First-principles data

r2SCAN+rVV10 predicts that monoclinic C6H18F4O2P2Si [P21/c] has an atomic volume of 8.8 Å³ per atom. In the lab, C6H18F4O2P2Si (P21/c) shows a volume of 9.30 Å³/atom (120 K, diffraction). r2SCAN+rVV10 predicts that monoclinic ScBi2Tl3S6 [C2/m] has an atomic volume of 25.5 Å³ per atom. r²SCAN gives CuNi5S8 [F-43m] an atomic volume of 15.2 Å³ per atom. r2SCAN+rVV10 gives Rb4LaU3Te8 [R-3m] an atomic volume of 39.4 Å³ per atom. r2SCAN+U gives monoclinic NbTiO4 [Cm] an atomic volume of 11.2 Å³ per atom. r2SCAN+U predicts that tetragonal PuLi4O5 [I4/m] has an atomic volume of 9.7 Å³ per atom. r²SCAN gives monoclinic InRh2As [P21/c] an atomic volume of 17.0 Å³ per atom. r²SCAN predicts that hexagonal Ga6ScY [P-6m2] has an atomic volume of 18.2 Å³ per atom. r²SCAN gives tetragonal Pd9Ta2Mg [P4/mmm] an atomic volume of 15.2 Å³ per atom. r²SCAN predicts that monoclinic AgGdPbS3 [C2/m] has an atomic volume of 23.5 Å³ per atom. r²SCAN gives rhombohedral GaNi8La3 [R3m] an atomic volume of 15.4 Å³ per atom. r²SCAN predicts that hexagonal Zn2Pt3Ac [P6/mmm] has an atomic volume of 18.5 Å³ per atom. r²SCAN gives tetragonal Zn3Rh4Ti [P4/mmm] an atomic volume of 13.5 Å³ per atom. r2SCAN+U gives orthorhombic NpRbSbO6 [Imma] an atomic volume of 16.9 Å³ per atom. r²SCAN gives orthorhombic Mo5Ti [Cmmm] an atomic volume of 15.6 Å³ per atom. r²SCAN gives tetragonal AlZnAg2 [P4/mmm] an atomic volume of 15.7 Å³ per atom. r²SCAN gives orthorhombic ordered Ta0.5Nb0.5As [Imm2] an atomic volume of 17.5 Å³ per atom. r²SCAN gives Sc2NiIr [P4/mmm] an atomic volume of 16.2 Å³ per atom. r2SCAN+U gives CsZnVP6O18 [P1] an atomic volume of 14.8 Å³ per atom. r²SCAN predicts that triclinic PtIr7Rh2 [P-1] has an atomic volume of 14.2 Å³ per atom. r2SCAN+U+rVV10 gives rhombohedral CoTl3Na3Br8 [R-3m] an atomic volume of 31.2 Å³ per atom. r²SCAN gives monoclinic NbLi5O5 [C2/m] an atomic volume of 9.7 Å³ per atom. r²SCAN gives CrRu6Al5 [Cmmm] an atomic volume of 13.1 Å³ per atom. r2SCAN+rVV10 predicts that K2TcBr6 [Fm-3m] has an atomic volume of 30.2 Å³ per atom.